Computed values

PBEsol predicts that ZnAl6SiN8 (space group P-42m) has an arithmetic mean of the Voigt and Reuss shear moduli of 115.2 GPa, a VRH-averaged elastic modulus E of 290.1 GPa, an elastic stiffness constant C11 of 299.2 GPa, an elastic stiffness constant C12 of 153.4 GPa and an elastic stiffness constant C13 of 158.5 GPa.

OFR2 predicts that Zr3Au (space group P4/mmm) (on the lattice of Nb3Au) has a density of states within about 0.2 eV of the Fermi energy of 1.105 states/eV per atom and an average v_F of 3.586 10⁵ m/s.

r²SCAN gives HgP2 (space group Pna2_1) (remark: doubtful) a m_e* of 0.24 mₑ.

PBEsol predicts that BiCl6Cs2Li (space group Fm-3m) (remark: without LO-TO splitting) has a top zone-centre optical mode of 273 cm^-1.

HSE06 predicts that L10 IrNb has a formation energy per atom of -0.7 eV/atom.

PBEsol predicts that AlGaSe5 (space group I-4) (at 1 GPa) has a theoretical min. direct gap of 1.741 eV.

PBEsol predicts that N2OZr2 (space group I4/mmm) (remark: doubtful) has an orientationally averaged effective hole mass (harmonic average) of 0.743 mₑ.

MACE-MPA-0 (machine-learned potential) gives Ba3O8Ta2 (space group R-3m) an elastic stiffness constant C11 of 84.94 GPa, an elastic stiffness constant C12 of 43.50 GPa, an elastic stiffness constant C13 of 56.53 GPa, an elastic stiffness constant C33 of 163.3 GPa, an elastic stiffness constant C44 of -4.28 GPa and a max. Γ phonon freq. (computed cell) of 828.2 cm^-1.

r²SCAN gives YCuO2 (space group C2/m) a cell volume per atom of 15 A^3/atom.

PBEsol predicts that CN2Zn (space group I-42d) (at 2 GPa) has a cell volume per atom of 13 A^3/atom. In experiments on CN2Zn (I-42d) at ambient pressure, the volume is 13.16 Å³/atom (293 K, diffraction).

LDA gives InLiTe2 (space group P-3m1) (-0.75% uniaxial strain along [11-20]) a cell volume per atom of 25 A^3/atom.

PET-OMat-S (machine-learned potential) predicts that Cu2ScAlSe4 (space group I-42m) has a K_0 of 62 GPa.

PET-OMat-S (machine-learned potential) gives AuGaZn (space group P-62m) a cell volume per atom of 17 A^3/atom.

optB88-vdW gives PbSc2SnO6 (space group R3) (remark: doubtful: it includes the strain energy of another functional's geometry) a formation energy per atom of -2.7 eV/atom.

PBEsol gives GeO6SiSr2 (space group P2_1) an orientationally averaged effective hole mass (harmonic average) of 4.176 mₑ, an arithmetic mean of the Voigt and Reuss shear moduli of 31.15 GPa, a VRH-averaged elastic modulus E of 79.50 GPa, a polycrystalline Poisson's ratio ν (Hill average) of 0.276 and a polycrystalline longitudinal sound velocity of 4.851 km s⁻¹.

SevenNet-0 (machine-learned potential) gives O6TiY2Zn (space group R-3) a cell volume per atom of 12 A^3/atom.

r²SCAN gives ordered GaP0.2Sb0.8 (space group Imm2) (remark: without LO-TO splitting) a top zone-centre optical mode of 343 cm^-1.

HSE06 predicts that chalcopyrite AgGaSe2 (space group I-42d) (+2.4% uniaxial strain along [110]) has an a-axis lattice constant of 6.102 Å, a unit cell dimension c of 10.88 Å, a ρ of 5.506 g cm⁻³, an average nearest-neighbor distance of 2.487 Å, a shortest bond length from Se to its first coordination sphere of 2.426 Å and a maximum first-shell bond length around selenium of 2.694 Å. Measurements on unstrained AgGaSe2 (chalcopyrite, I-42d) find a = 5.985, c = 10.9 Å (298 K) and a density of 5.7 g/cm³ (298 K).

HSE03+SOC gives Rh2SrZn (space group R-3m) a theoretical bandgap energy of 0.0 eV.

SCAN+rVV10 gives Mg2PtAg (space group P4/mmm) an average v_F of 8.932 10⁵ m/s.

RPA@r2SCAN predicts that Br2Ca (space group Fm-3m) has a formation energy per atom of -2.3 eV/atom. In the lab, Br2Ca (Pnnm) shows a formation enthalpy of -161.3 kcal/mol.

PBEsol gives Al2CaNi3 (space group P6/mmm) (remark: without LO-TO splitting) a top zone-centre optical mode of 395 cm^-1.

mBEEF gives ScZrTe (space group P4/nmm) a cell volume per atom of 22 A^3/atom.

PBEsol predicts that AsBiCa2Cs2 (space group P4mm) has a lowest Γ-point phonon frequency excluding acoustic modes (imaginary reported as negative) of 35.65 cm^-1.